Crystal; Space group; Case; Functional; Remark; Result; lab value
Sn2PbSi; R3m, no. 160; under uniaxial strain of +2% in the [0001] direction; PBEsol; -; calculated band gap 0.0 eV; -
ordered Ge0.1875Si0.8125; Cm, no. 8; -; PBE; -; "lattice constant a 12.95 Å; lattice constant b 3.909 Å; lattice constant c 13.53 Å; density 2.870 g/cm³; mean distance to the nearest neighbour 2.377 Å; β of the conventional cell 100.0 °"; -
zinc-blende aluminum phosphide; -; -; PBEsol+D3; -; volume 20 Å³ per atom; -
K2TaNbO6; P4/mmm; -; r2SCAN; -; formation energy -2.8 eV per atom; -
CrPtTe4; P2/m; -; r2SCAN; -; "density of states within about 0.2 eV of the Fermi level 0.335 states/eV per atom; spin polarisation near the Fermi level 8.83 %; largest spin moment on one atom 3.085 μB"; -
ordered In0.5Ga0.5N; P3m1, no. 156; -; B3PW91; -; calculated band gap 1.7 eV; In0.5Ga0.5N (alloy, wurtzite, P63mc): band gap 1.75 eV (film, 295 K, optical absorption)
TiCoNi2Al2; Amm2, no. 38; -; EAM (force field); doubtful: it relaxed to a cell whose proportions differ from the given one's by over 8%; bulk modulus 85 GPa; -
Ge2SnN4; Pm, no. 6; -; PBEsol; -; "density 5.572 g/cm³; mean distance to the nearest neighbour 1.868 Å; lattice constant a 8.227 Å; lattice constant b 3.194 Å; lattice constant c 8.250 Å; β of the conventional cell 118.4 °"; -